Calculations on cubic Ba3IrO6 (Fm-3m) with hybrid DFT (HSE06) yield a calculated least direct gap of 1.95 eV.
With hybrid DFT (HSE06), we obtain for monoclinic C2H12GaN2O11P3 (Cc) a calculated least direct gap of 7.03 eV and a calculated band gap with spin-orbit coupling of 7.00 eV.
Calculations on orthorhombic SbPO4 (antimony orthophosphate) (Pnma) with hybrid DFT (HSE06) yield a calculated least direct gap of 5.47 eV, a calculated band gap with spin-orbit coupling of 5.06 eV and a calculated least direct gap with spin-orbit coupling of 5.36 eV.
Calculations on tetragonal Ag2FeGeS4 (I-42m) with DFT (r2SCAN) yield a calculated least direct gap of 0.97 eV.
With hybrid DFT (HSE06), we obtain for monoclinic Sr2BiFeO6 (P21/c) a calculated least direct gap of 1.94 eV and a calculated band gap with spin-orbit coupling of 1.95 eV.
Calculations on tetragonal LiFePuO6 (P42nm) with hybrid DFT (HSE06) yield a calculated least direct gap of 2.49 eV.
With hybrid DFT (HSE06), we obtain for orthorhombic Rb2PtSeS (Imm2) a calculated least direct gap of 2.89 eV, a calculated band gap with spin-orbit coupling of 2.18 eV and a calculated least direct gap with spin-orbit coupling of 2.79 eV.
Calculations on monoclinic Cs3Nb2Se11 (P21/c) with r2SCAN+rVV10 yield a calculated least direct gap of 1.18 eV.
With hybrid DFT (HSE06), we obtain for LiCaNpO5 (C2/c) a calculated least direct gap of 2.96 eV, a calculated band gap with spin-orbit coupling of 2.64 eV and a calculated least direct gap with spin-orbit coupling of 2.64 eV.
Calculations on monoclinic RbH2PO3 (rubidium dihydrogen phosphite) (P21/c) with hybrid DFT (HSE06) yield a calculated least direct gap of 8.13 eV and a calculated band gap with spin-orbit coupling of 8.10 eV.
Calculations on monoclinic LaTmS3 (P21/m) with hybrid DFT (HSE06) (remark: 4f levels left out) yield a calculated least direct gap of 1.48 eV. Experimentally, LaTmS3 (Pnma) has a band gap of 1.6 eV (diffuse reflectance).
Calculations on SrAg2F6 (P21/m) with hybrid DFT (HSE06) yield a calculated least direct gap of 2.97 eV.
Calculations on orthorhombic Rb2Th2S5 (Cmce) with hybrid DFT (HSE06) yield a calculated least direct gap of 1.99 eV, a calculated band gap with spin-orbit coupling of 1.85 eV and a calculated least direct gap with spin-orbit coupling of 1.86 eV.
Calculations on monoclinic Zn2Ta2VO8 (C2/c) with hybrid DFT (HSE06) yield a calculated least direct gap of 2.36 eV and a calculated band gap with spin-orbit coupling of 2.30 eV.
Calculations on CsH5P2O6 (C2/c) with hybrid DFT (HSE06) yield a calculated least direct gap of 8.21 eV and a calculated band gap with spin-orbit coupling of 8.21 eV.
With hybrid DFT (HSE06), we obtain for monoclinic SrAg2SnSe2S2 (C2) a calculated least direct gap of 1.45 eV, a calculated band gap with spin-orbit coupling of 0.86 eV and a calculated least direct gap with spin-orbit coupling of 1.44 eV.